Computed values

calciotantite (CaTa4O11), substitutional Se on the O site (Se_O) (site 3 of 3), 1-in-22 replacement; HSE06 hybrid DFT; calculated maximum bandgap in the neighbourhood of the Fermi energy 3.123 eV; calculated energy separation between the highest filled and lowest empty states 3.123 eV [measured: undoped CaTa4O11 (P6322): band gap = 4.4 eV (powder)]
ordered Cs0.5Rb0.5BrF [I4mm], (110) facet, film 11.8 angstroms in thickness; MS0; calculated direct band gap 3.318 eV
Pd2Pt2SiGe [Imma]; SOGGA; density of states within about 0.4 eV of the Fermi energy 0.207 states/eV per atom; excess enthalpy over a mechanical mixture of P4/nmm PdPtGe and P4/nmm PdPtSi 4.103 meV per atom
orthorhombic BaVS3; r2SCAN meta-GGA (remark: doubtful: this method may have relaxed the cell to another structure than the given one); cell volume per atom 23 A^3/atom [measured: volume = 21.73 Å³/atom (diffraction)]
ordered Hg0.25Zn0.75S [Pmn21]; r2SCAN meta-GGA; lattice parameter along the a axis 7.787 Å; cell parameter along the b axis 6.740 Å; lattice constant c 6.400 Å
ordered In0.75Ga0.25As0.625Sb0.375 [Pm], substitutional Ge on the Sb site (Ge_Sb) (next to 1 Ga and 3 In), 1-in-6 replacement; r2SCAN+SOC (remark: doubtful: it includes the strain energy of another functional's geometry); substitution energy 0.7 eV
pyrite-type GeN2, substitutional Te on the Ge site (Te_Ge), 1-in-8 replacement; vdW-DF-C09 (remark: doubtful: it includes the strain energy of another functional's geometry); substitution energy 5.0 eV
CaRhBi2 [P4/nmm], (101) facet, film 8.2 angstroms in thickness; rev-vdW-DF2; E_vac − EF 4.1 eV
ZrCu2Zn [Fm-3m], (110) surface, 8.7 Å film; HSE06 hybrid DFT (remark: doubtful: it includes the strain energy of another functional's geometry); E_surf 1.8 J m⁻²
Hg5S2Se2Te [I-4m2], (100) surface, 8.7 Å film; r2SCAN meta-GGA; calculated direct band gap 0.696 eV
PuIn3 [Pm-3m], neutral In vacancy, 32-atom cell; DFT-LDA; density of states within about 0.4 eV of the Fermi energy 1.728 states/eV per atom; total spin moment per cell 0.000 Bohr magnetons; max. atomic spin moment ms 5.182 Bohr magnetons
MgCu2Se2 [R-3m], (10-11) facet, film 10.0 angstroms in thickness; MS2 (remark: doubtful: it includes the strain energy of another functional's geometry); E_surf 0.5 J m⁻²
hcp Ni, (11-20) facet, film 6.1 angstroms in thickness; DFT-LDA; density of states within about 0.2 eV of the Fermi energy 1.899 states/eV per atom; spin polarization near EF -78.93 %; max. atomic spin moment ms 0.711 Bohr magnetons
AuIn8 [I4/mmm], (100) facet, film 19.6 angstroms in thickness; HISS; density of states within about 0.2 eV of the Fermi energy 0.327 states/eV per atom
CoNiCuAl3 [P4mm], (110) facet, film 8.1 angstroms in thickness; DFT-LDA; density of states within about 0.2 eV of the Fermi energy 0.465 states/eV per atom; max. atomic spin moment ms 0.000 Bohr magnetons
KMg2Cd2As3 [R-3m], neutral As vacancy (V_As) (4-fold site), 32-atom supercell; r2SCAN meta-GGA (remark: doubtful: the moment doesn't fit the electron count, so bands are partly filled on this k-mesh); total spin moment per cell 0.556 Bohr magnetons; max. atomic spin moment ms 0.043 Bohr magnetons